Relaxed structures from a DFT study of Ce on Ga's site in ZnInGaO4 (R3m); ordered model

They can include metastable forms, forms that only their symmetry keeps from distorting, and reference structures, such as a clean host or a free molecule. Many lattices were held, and may come from another functional.

A supercell with the defect (1 Ce, 8 Ga, 9 In, 36 O and 9 Zn atoms, charge +1), relaxed in r2SCAN:
63
Lattice="-4.9757 -8.6182 0 -9.9514 0 0 3.3171 -3.8303 -8.603" pbc="T T T"
Zn 3.31 -3.833 -8.598
O -3.311 -7.656 -8.301
O -1.645 -10.527 -8.05
O -4.965 -4.777 -8.05
O -8.29 -10.531 -8.04
O -4.991 -10.538 -8.046
O -6.647 -7.67 -8.047
O 0.012 -7.667 -8.05
O -1.659 -4.773 -8.05
O 1.65 -4.792 -8.035
Ce -3.317 -7.662 -6.155
Ga -11.566 -10.592 -6.061
Ga -5.021 -10.591 -6.061
Ga -8.29 -10.532 -6.076
O -3.317 -9.8 -6.101
O -9.953 -9.576 -6.09
O -6.633 -9.576 -6.099
Ga -9.881 -7.67 -6.069
Ga -6.706 -7.672 -6.062
O -8.293 -6.694 -6.071
O -5.168 -6.593 -6.102
O -1.47 -6.594 -6.104
Ga -8.295 -4.79 -6.07
Ga -5.003 -4.721 -6.061
Ga -1.63 -4.723 -6.069
O -6.645 -3.838 -6.097
O -3.317 -3.833 -6.09
O 0.008 -3.837 -6.071
O -9.97 -7.666 -4.113
O -6.62 -7.676 -4.111
O -8.288 -4.786 -4.126
O -4.969 -4.793 -4.111
O -1.671 -4.802 -4.113
O -6.635 -1.908 -4.111
O -3.31 -1.912 -4.136
O -0.006 -1.897 -4.111
O -3.314 -7.659 -3.999
In -9.945 -9.571 -3.062
In -8.297 -6.709 -3.072
In -9.958 -3.832 -3.071
In -3.309 -3.828 -3.062
In -13.269 -9.6 -2.973
In -6.637 -9.578 -3.036
In -11.581 -6.687 -2.95
In -4.996 -6.692 -2.973
In -6.632 -3.829 -3.042
O -11.597 -8.626 -1.969
O -8.292 -8.614 -1.991
O -4.982 -8.622 -1.958
O -9.923 -5.73 -1.978
O -6.656 -5.75 -2.003
O -3.317 -5.73 -1.969
O -8.307 -2.89 -2.003
O -4.957 -2.862 -2.022
O -1.655 -2.875 -1.991
Zn -6.641 -5.851 -0.071
Zn -8.39 -2.823 -0.071
Zn -4.871 -2.811 -0.094
Zn -11.603 -8.608 -0.007
Zn -8.288 -8.617 -0.031
Zn -13.258 -5.743 -0.007
Zn -9.952 -5.745 -0.013
Zn -1.657 -2.867 -0.031

A supercell with the defect (1 Ce, 24 Ga, 25 In, 100 O and 25 Zn atoms, charge +1), relaxed in r2SCAN:
175
Lattice="-8.2929 -4.7879 8.603 0 9.5758 8.603 -8.2929 4.7879 -8.603" pbc="T T T"
Ga -9.945 3.834 -6.08
Ga -6.641 3.834 -6.08
O -8.293 4.788 -6.098
Ga -8.293 6.696 -6.08
O -9.946 3.833 -4.127
O -6.64 3.833 -4.127
O -8.293 6.696 -4.127
In -9.957 1.914 -3.071
In -6.629 1.914 -3.071
In -11.614 4.784 -3.071
In -4.972 4.783 -3.071
In -9.95 7.666 -3.071
In -6.636 7.666 -3.071
In -13.27 1.914 -3.041
In -3.316 1.914 -3.041
In -8.293 4.788 -3.047
In -8.293 10.535 -3.041
O -11.605 2.876 -1.992
O -8.293 2.855 -2.018
O -4.981 2.876 -1.992
O -9.967 5.754 -2.018
O -6.619 5.754 -2.018
O -8.293 8.612 -1.992
Zn -8.293 2.75 -0.085
Zn -10.058 5.807 -0.086
Zn -6.529 5.807 -0.085
Zn -11.622 2.866 -0.027
Zn -4.964 2.866 -0.027
Zn -8.293 8.632 -0.027
O -8.293 4.788 0.315
O -13.272 1.913 0.558
O -9.971 1.906 0.557
O -6.615 1.906 0.557
O -3.314 1.913 0.558
O -11.627 4.776 0.557
O -4.959 4.776 0.557
O -9.95 7.682 0.557
O -6.637 7.681 0.557
O -8.293 10.537 0.558
Ga -11.631 -0.974 2.528
Ga -8.293 -0.969 2.534
Ga -4.955 -0.973 2.528
O -13.274 -0.003 2.517
O -9.971 -0.048 2.521
O -6.615 -0.048 2.521
O -3.312 -0.002 2.517
Ga -10.005 1.829 2.542
Ga -6.581 1.829 2.542
Ga -13.279 1.909 2.524
Ga -3.307 1.909 2.524
O -8.293 2.637 2.505
O -14.932 2.869 2.517
O -11.611 2.872 2.517
O -4.975 2.872 2.517
O -1.654 2.869 2.517
Ga -14.952 4.778 2.528
Ga -11.712 4.784 2.542
Ce -8.294 4.787 2.46
Ga -4.875 4.784 2.542
Ga -1.635 4.778 2.528
O -13.32 5.752 2.521
O -3.267 5.752 2.521
O -10.155 5.863 2.505
O -6.432 5.862 2.505
Ga -13.279 7.666 2.534
Ga -6.587 7.75 2.542
Ga -3.307 7.666 2.534
Ga -9.999 7.75 2.542
O -8.293 8.619 2.517
O -11.641 8.659 2.521
O -4.945 8.659 2.521
Ga -8.293 10.545 2.524
Ga -11.613 10.559 2.528
Ga -4.972 10.559 2.528
O -9.951 11.497 2.517
O -6.635 11.497 2.517
O -11.614 -0.965 4.482
O -8.293 -0.956 4.483
O -4.972 -0.965 4.482
O -13.263 1.918 4.472
O -9.951 1.919 4.5
O -6.635 1.919 4.5
O -3.323 1.919 4.472
O -14.936 4.788 4.482
O -11.606 4.786 4.501
O -4.98 4.786 4.5
O -1.651 4.788 4.482
O -13.267 7.66 4.483
O -9.948 7.658 4.5
O -6.638 7.657 4.5
O -3.319 7.66 4.483
O -11.615 10.54 4.482
O -8.293 10.526 4.472
O -4.971 10.54 4.482
O -8.293 4.788 4.618
In -8.293 -2.876 5.556
In -9.957 -0.011 5.559
In -6.629 -0.011 5.559
In -11.617 2.869 5.565
In -4.969 2.869 5.564
In -13.281 5.746 5.559
In -3.305 5.746 5.559
In -14.93 8.62 5.556
In -11.617 8.629 5.559
In -8.293 8.626 5.565
In -4.969 8.628 5.559
In -1.656 8.62 5.556
In -8.293 2.834 5.658
In -9.985 5.764 5.658
In -6.601 5.764 5.658
O -9.951 -1.921 6.618
O -6.635 -1.92 6.618
O -8.293 0.925 6.64
O -11.614 0.952 6.617
O -4.972 0.952 6.617
O -13.276 3.83 6.617
O -3.311 3.83 6.617
O -14.932 6.706 6.618
O -11.638 6.719 6.64
O -4.948 6.719 6.64
O -1.654 6.706 6.618
O -13.274 9.578 6.618
O -9.955 9.582 6.617
O -6.631 9.582 6.617
O -3.312 9.578 6.618
O -9.965 3.822 6.651
O -6.621 3.822 6.651
O -8.293 6.719 6.651
Zn -9.947 -1.922 8.588
Zn -6.639 -1.922 8.588
Zn -8.293 0.945 8.612
Zn -11.59 0.955 8.584
Zn -4.996 0.956 8.584
Zn -13.26 3.849 8.584
Zn -9.959 3.826 8.628
Zn -6.627 3.826 8.627
Zn -3.326 3.849 8.584
Zn -14.931 6.71 8.588
Zn -11.621 6.709 8.612
Zn -8.293 6.711 8.627
Zn -4.965 6.709 8.612
Zn -1.655 6.71 8.588
Zn -13.277 9.576 8.588
Zn -9.964 9.559 8.584
Zn -6.622 9.559 8.584
Zn -3.309 9.576 8.588
O -8.293 -2.876 9.156
O -9.949 -0.013 9.158
O -6.637 -0.013 9.158
O -11.625 2.864 9.168
O -8.293 2.865 9.159
O -4.961 2.864 9.168
O -9.958 5.749 9.159
O -6.628 5.749 9.159
O -13.279 5.753 9.158
O -3.307 5.754 9.158
O -14.93 8.62 9.156
O -11.622 8.623 9.158
O -8.293 8.635 9.168
O -4.964 8.623 9.158
O -1.656 8.62 9.156
O -8.293 0.96 11.109
Ga -8.293 2.873 11.135
O -9.948 3.833 11.105
O -6.638 3.833 11.105
Ga -9.951 5.745 11.135
Ga -6.634 5.746 11.135
O -11.608 6.702 11.108
O -8.293 6.698 11.105
O -4.978 6.702 11.108
O -8.293 2.872 13.082
O -9.952 5.745 13.082
O -6.634 5.746 13.082
O -8.293 4.788 15.219
Zn -8.293 4.788 17.191

A supercell with the defect (1 Ce, 8 Ga, 9 In, 36 O and 9 Zn atoms, charge +1), relaxed in HSE06:
63
Lattice="-4.9688 -8.6062 0 -9.9376 0 0 3.3125 -3.825 -8.6122" pbc="T T T"
O -3.308 -7.647 -8.267
O -8.279 -10.516 -8.036
O -4.983 -10.524 -8.045
O -1.646 -10.515 -8.049
O -6.638 -7.658 -8.045
O 0.009 -7.655 -8.048
O -4.962 -4.772 -8.049
O -1.657 -4.769 -8.048
O 1.648 -4.785 -8.032
Ga -11.554 -10.578 -6.063
Ga -5.013 -10.578 -6.062
Ga -8.28 -10.518 -6.076
O -3.314 -9.775 -6.097
O -9.943 -9.562 -6.087
O -6.623 -9.562 -6.094
Ga -9.869 -7.657 -6.069
Ga -6.697 -7.659 -6.063
Ce -3.313 -7.652 -6.142
O -8.284 -6.688 -6.069
O -5.151 -6.59 -6.098
O -1.478 -6.591 -6.099
Ga -8.285 -4.784 -6.071
Ga -4.999 -4.718 -6.063
Ga -1.628 -4.719 -6.069
O -6.635 -3.832 -6.089
O -3.314 -3.83 -6.087
O 0.005 -3.831 -6.069
O -9.956 -7.655 -4.111
O -6.613 -7.663 -4.11
O -8.28 -4.781 -4.127
O -4.963 -4.788 -4.111
O -1.669 -4.795 -4.111
O -6.628 -1.904 -4.111
O -3.308 -1.91 -4.137
O -0.005 -1.896 -4.11
O -3.31 -7.65 -4.005
In -9.933 -9.558 -3.068
In -8.286 -6.7 -3.075
In -9.945 -3.827 -3.075
In -6.623 -3.825 -3.055
In -3.306 -3.823 -3.068
In -13.251 -9.588 -2.978
In -6.628 -9.565 -3.046
In -11.565 -6.677 -2.955
In -4.991 -6.683 -2.979
O -11.583 -8.613 -1.979
O -8.28 -8.604 -2.002
O -4.975 -8.61 -1.972
O -9.911 -5.723 -1.987
O -6.646 -5.74 -2.014
O -3.313 -5.725 -1.98
O -8.293 -2.886 -2.014
O -4.954 -2.86 -2.033
O -1.654 -2.869 -2.002
Zn -6.633 -5.841 -0.077
Zn -8.375 -2.822 -0.076
Zn -4.87 -2.81 -0.098
Zn -11.589 -8.598 -0.008
Zn -8.279 -8.606 -0.034
Zn -13.242 -5.735 -0.008
Zn -9.938 -5.736 -0.012
Zn -1.656 -2.865 -0.034
Zn -0.008 -0.003 -0.001

A supercell with the defect (1 Ce, 8 Ga, 9 In, 36 O and 9 Zn atoms, charge +1), relaxed in PBEsol:
63
Lattice="-4.9748 -8.6167 0 -9.9497 0 0 3.3166 -3.8296 -8.5971" pbc="T T T"
Zn 3.308 -3.833 -8.592
O -3.312 -7.656 -8.298
O -8.289 -10.529 -8.035
O -4.989 -10.536 -8.04
O -1.646 -10.526 -8.043
O -6.645 -7.667 -8.04
O 0.01 -7.666 -8.043
O -4.965 -4.776 -8.043
O -1.66 -4.773 -8.043
O 1.649 -4.791 -8.028
Ce -3.319 -7.664 -6.155
Ga -11.565 -10.591 -6.053
Ga -5.021 -10.59 -6.054
Ga -8.289 -10.531 -6.068
O -3.317 -9.796 -6.09
O -9.952 -9.575 -6.084
O -6.632 -9.575 -6.094
Ga -9.882 -7.668 -6.061
Ga -6.705 -7.67 -6.054
O -8.294 -6.695 -6.064
O -5.163 -6.594 -6.091
O -1.477 -6.597 -6.095
Ga -8.295 -4.789 -6.063
Ga -5.004 -4.722 -6.054
Ga -1.632 -4.724 -6.061
O -6.645 -3.838 -6.091
O -3.318 -3.832 -6.084
O 0.006 -3.837 -6.064
O -9.97 -7.664 -4.105
O -6.621 -7.675 -4.103
O -8.288 -4.785 -4.118
O -4.97 -4.792 -4.102
O -1.672 -4.802 -4.105
O -6.635 -1.909 -4.102
O -3.311 -1.912 -4.128
O -0.007 -1.897 -4.103
O -3.314 -7.659 -4.001
In -9.945 -9.57 -3.055
In -8.297 -6.709 -3.065
In -9.958 -3.832 -3.064
In -3.31 -3.827 -3.055
In -13.268 -9.597 -2.972
In -6.637 -9.577 -3.03
In -4.995 -6.692 -2.972
In -6.632 -3.829 -3.034
In -11.582 -6.687 -2.947
O -11.597 -8.625 -1.965
O -8.292 -8.614 -1.985
O -4.982 -8.621 -1.956
O -9.923 -5.729 -1.973
O -6.655 -5.75 -1.999
O -3.318 -5.731 -1.966
O -8.307 -2.889 -1.998
O -4.958 -2.862 -2.015
O -1.656 -2.874 -1.985
Zn -6.639 -5.848 -0.068
Zn -8.385 -2.823 -0.067
Zn -4.875 -2.813 -0.087
Zn -11.603 -8.607 -0.005
Zn -8.288 -8.616 -0.028
Zn -13.257 -5.742 -0.005
Zn -9.951 -5.743 -0.009
Zn -1.657 -2.867 -0.028
